DFT results

Formula	Symmetry	System	lab value	Method	Result
TiNbC	P3m1	P3m1 order with 25% unlike pairs	-	HISS	N(E) within ~0.4 eV of EF 0.495 states/eV per atom
Al8Ni2Pt3AgIr2	Amm2	-	-	r2SCAN+rVV10	N(E) within ~0.4 eV of EF 0.317 states/eV per atom
In3Au3Pd4Ni2	P3m1	-	-	GGA-PBEsol	N(E) within ~0.4 eV of EF 0.582 states/eV per atom
AuNiBa6	P-31c	-	-	GGA-PBEsol	N(E) within ~0.4 eV of EF 0.920 states/eV per atom; isotropic shear modulus μ (Hill approximation) 8.30 GPa; E_VRH 20.79 GPa; C11 24.68 GPa; C12 8.39 GPa; C13 7.85 GPa
WNiSe4	P2/c	[100] axis strained uniaxially by +1.5%	-	HSE	N(E) within ~0.4 eV of EF 0.453 states/eV per atom
Ta2Ir5RuAl4	I4/mmm	-	-	TM	N(E) within ~0.4 eV of EF 0.388 states/eV per atom
TaNb2MoCo8	P3m1	at 5 GPa	-	r²SCAN	N(E) within ~0.4 eV of EF 1.134 states/eV per atom; spin polarization near EF -24.50 %; largest local spin magnetic moment μ_spin 1.722 μB
SnCuAgTe3	P21/m	[100] axis strained uniaxially by +1.6%	-	GGA-PBEsol	N(E) within ~0.4 eV of EF 0.442 states/eV per atom; energy difference ΔE with respect to the unstrained lattice 0.916 meV atom⁻¹; uniaxial stress (tension positive) 0.803 GPa
Ir3Mn	Cmcm	-	-	GGA-PBEsol	N(E) within ~0.4 eV of EF 0.955 states/eV per atom; largest local spin magnetic moment μ_spin 2.002 μB
CdZnCo4Mg6Si4	Cm	lattice fixed to that of Mg6Ir4ZnCdSi4	-	DFT-LDA	N(E) within ~0.4 eV of EF 0.499 states/eV per atom
Al7Pt5	Amm2	lattice fixed to that of Ag5Al7	-	r²SCAN	N(E) within ~0.4 eV of EF 0.375 states/eV per atom
UPt2In	I4/mmm	+3% biaxial strain in the (001) plane	-	LDA (VWN)	N(E) within ~0.4 eV of EF 1.867 states/eV per atom; largest local spin magnetic moment μ_spin 1.402 μB
La3GeS2	C2/m	ordered variant in Immm	-	GGA-PBEsol	N(E) within ~0.4 eV of EF 0.373 states/eV per atom
yttrium ruthenate (Y2Ru2O7)	Fd-3m	-	ordered moment = 1.36 μB (cubic pyrochlore, for Ru, neutron powder diffraction)	optPBE-vdW	N(E) within ~0.4 eV of EF 0.657 states/eV per atom; spin polarization near EF -31.67 %; largest local spin magnetic moment μ_spin 1.050 μB
Ga2Sb4N3P3	P3m1	-	-	optB88-vdW	N(E) within ~0.4 eV of EF 0.373 states/eV per atom
Ga2Al4Au3La3	Cm	-	-	r²SCAN	N(E) within ~0.4 eV of EF 0.477 states/eV per atom